{"compound": "InGaSb2", "space_group": "P3m1", "method": "DFT-PBEsol", "lowest optical phonon at the zone centre (negative if imaginary) [cm⁻¹]": 31.06}
{"compound": "WMoO6", "space_group": "P4cc", "system": "at 7.5 GPa", "method": "SevenNet-0 (machine-learned potential)", "volume [Å³/atom]": 13.1}
{"compound": "GeSb2Se4", "system": "sheet, +2% uniaxial strain in its plane, at right angles to a shortest lattice vector", "method": "DFT-PBE", "calculated band gap [eV]": 0.00}
{"compound": "Sn₂AgIrHf₂", "space_group": "R3m, No. 160", "system": "-1.6% uniaxial strain along [1-100]", "method": "SCAN", "hole mass (harmonic mean over directions) [m_e]": 0.507}
{"compound": "PAsO₄", "space_group": "Cmcm, No. 63", "method": "DFT-PBE", "formation energy [eV/atom]": -1.58}
{"compound": "InGaNAs", "space_group": "Pm", "method": "DFT-PBEsol", "density of states within about 0.2 eV of the Fermi level [states/eV per atom]": 0.108}
{"compound": "B1 PbSe", "system": "at 1 GPa", "experiment": "PbSe (Fm-3m) at ambient pressure: volume = 28.45 Å³/atom (120 K, diffraction)", "method": "r²SCAN+rVV10", "volume [Å³/atom]": 28.5}
{"compound": "Al₂CuCo₂", "space_group": "R-3m, No. 166", "system": "-1.2% biaxial strain in the (0001) plane", "method": "DFT-PBE", "remark": "doubtful", "mean in-plane stress, positive in tension [GPa]": -3.528}
{"compound": "α-quartz GeO₂", "method": "rigid-ion Morse (force field)", "energy relative to the P6222 structure [meV/atom]": -0.40}
{"compound": "ZnBaAsF", "space_group": "P4/nmm, No. 129", "method": "GW (G₀W₀@PBEsol)", "calculated band gap [eV]": 0.88}
{"compound": "Sr2Cu3O5", "space_group": "Immm", "system": "-1% biaxial strain in the (100) plane", "method": "DFT-PBEsol", "lattice constant a [Å]": 3.442, "lattice constant b [Å]": 3.875, "lattice constant c [Å]": 18.17, "density [g/cm³]": 6.111, "mean distance to the nearest neighbour [Å]": 2.058, "shortest distance from Sr to its first shell of neighbours [Å]": 2.588}
{"compound": "EuSrHfZrO6", "space_group": "F-43m", "method": "DFT-r2SCAN", "volume [Å³/atom]": 14.0}